formula & symmetry & theory & remark & calculated E_gap [eV] & measured \\
\hline
Hf4V3C3Cl7F & P3m1, No. 156 & r²SCAN & - & 0.0 & - \\
LuVSe2 & R-3m, No. 166 & r²SCAN & - & 0.0 & - \\
CsLaZnTe3 & Cmcm, No. 63 & HSE & - & 2.3 & band gap = 2.12 eV (orthorhombic, approximate) \\
ThMo6Se2S6 & R-3, No. 148 & HSE & - & 1.3 & - \\
La8Mg2P3S6 & R-3m, No. 166 & GGA-PBEsol & - & 0.0 & - \\
MoReSi2 & P2_1, No. 4 & r²SCAN & - & 0.0 & - \\
CaScAsF2 & P3m1, No. 156 & HSE & - & 2.2 & - \\
CeCdN2 & P3m1 & HSE & - & 2.7 & - \\
WMoSe2S2 & P-6m2, No. 187 & HSE06+D3 & - & 1.2 & WMoSe2S2 (alloy, P63/mmc): optical gap = 1.74 eV (nanostructure, UV-Vis absorbance) \\
Be2AlPN4 & P-4m2 & HSE & - & 2.0 & - \\
LaBiOSe2 & P4/nmm, No. 129 & HSE & - & 1.0 & - \\
DyTaN2 & Pnma, No. 62 & HSE & 4f levels left out & 0.0 & - \\
CsSrAsSe4 & P2_12_12_1, No. 19 & HSE & - & 1.8 & - \\
SrLaZrTaO4N2 & P21 & DD-RSH-CAM with spin-orbit coupling & - & 3.5 & - \\
SrAl2GeO6 & C2/m & HSE & - & 6.0 & - \\
rhombohedral MoS2 & - & HSE06+D3 & - & 1.2 & - \\